Computed values

* ZrHfGe2 (Immm): DFT (PBE) density ρ 8.983 g/cm^3, average nearest-neighbor distance 2.756 Å, lattice parameter a 3.967 Å, cell parameter along the b axis 5.046 Å, c-axis length 7.665 Å, average of the 4 shortest interatomic distances from the Hf site 2.753 Å
* Ruddlesden–Popper Ta2SrLi2O7 (I4/mmm, No. 139), -1.5% uniaxial strain along [001]: DFT (PBEsol) theoretical minimum direct band gap 2.498 eV; vs lab value: Ta2SrLi2O7 (Cmcm): optical gap 3.9 eV (roughly, at an unstated temperature, by diffuse reflectance, on a powder)
* ZrTiS4 (P-4m2), at 4 GPa: HSE06+D3(BJ) theoretical minimum direct band gap 1.138 eV
* HgZnI4 (P-4m2, No. 115), +2.4% biaxial strain in the (001) plane, other dimensions held: PET-OMat-S+D3(BJ) (machine-learned potential) (remark: without LO-TO splitting) ω_max(Γ) 187 1/cm
* Ti3Hf2N5 (R-3m, No. 166), -1% biaxial strain in the (0001) plane: DFT (PBE) atomic volume 10.4 A^3/atom
* SnK2GeCl6 (Pm, No. 6), -1.5% biaxial strain in the (100) plane: DFT (PBEsol) energy relative to the unstrained structure 0.976 meV atom⁻¹, average in-plane stress (tensile positive) -0.280 GPa
* InSb3Se6, freestanding sheet: DFT (PBEsol) (remark: doubtful) electron affinity χ 4.74 eV
* TaWMoNi (F-43m): MACE-MPA-0 (machine-learned potential) bulk modulus 253 GPa
* CoFeCTe (Pmn21): DFT (PBEsol) heat of formation 0.35 eV per atom
* MoHfLi2O4 (P-6m2, No. 187): DFT (PBE) atomic volume 10.0 A^3/atom
* MnInZn3O6 (Cm, No. 8): PBE+U magnetization M 0.00 μB per atom
* Sb4Se3Te3 (Pm, No. 6), -3% uniaxial strain along [100]: PBE+D3(BJ) lattice parameter a 11.31 Å, cell parameter along the b axis 4.132 Å, c-axis length 12.45 Å, density ρ 6.314 g/cm^3, average nearest-neighbor distance 2.781 Å, shortest bond length from Sb to its first coordination sphere 2.638 Å
* alpha-AlLiO2 (R-3m, No. 166), -1.5% uniaxial strain along [0001], other dimensions held: PET-OMat-S+D3(BJ) (machine-learned potential) energy relative to the unstrained structure 1.632 meV atom⁻¹, σ_uniaxial (tensile > 0) -4.422 GPa
* WSe2, freestanding sheet, on the lattice of WS2: hybrid DFT (HSE06) ionization potential 5.36 eV
* HfSn3O8 (I-42m): SCAN theoretical band gap Eg 2.37 eV
* Cd6TeS2Se3 (C2, No. 5): PBE0@PBE theoretical minimum direct band gap 2.128 eV
* AsTe (Fm-3m, No. 225): DFT-LDA DOS within ~0.2 eV of EF 0.508 states/eV per atom, mean Fermi velocity ⟨vF⟩ 15.35 10⁵ m/s
* SnGe3O8 (Immm, No. 71), -2.4% uniaxial strain along [010]: PBE+D3 theoretical band gap Eg 1.14 eV
* 1T-HfS2 (P-3m1): r2SCAN+rVV10 atomic volume 22.3 A^3/atom
* Ti4Nb3Al9 (P4/mmm), -3% biaxial strain in the (001) plane: DFT (PBEsol) out-of-plane strain normal to (001) 2.927 %
* GeSi5N8 (I-4, No. 82), -1% uniaxial strain along [110]: DFT (PBEsol) c-axis length 6.589 Å, density ρ 3.919 g/cm^3, average nearest-neighbor distance 1.747 Å, shortest bond length from Ge to its first coordination sphere 1.831 Å, longest Ge–neighbour distance in the first coordination sphere 1.834 Å, strain averaged over the two transverse directions 0.266 %
* InGa5N6 (Cm), +3% uniaxial strain along [001], other dimensions held: DFT (PBEsol) electron effective mass m* 0.12 m_0
* Ti2ZrBa3O9 (Cmmm, No. 65): rigid-ion Morse (force field) atomic volume 13.5 A^3/atom
* TiSn3S5Se3 (P3m1): PBE+D3(BJ) lattice parameter a 3.657 Å, c-axis length 23.46 Å, density ρ 4.897 g/cm^3, average nearest-neighbor distance 2.576 Å, shortest bond length from Sn to its first coordination sphere 2.577 Å, longest Sn–neighbour distance in the first coordination sphere 2.677 Å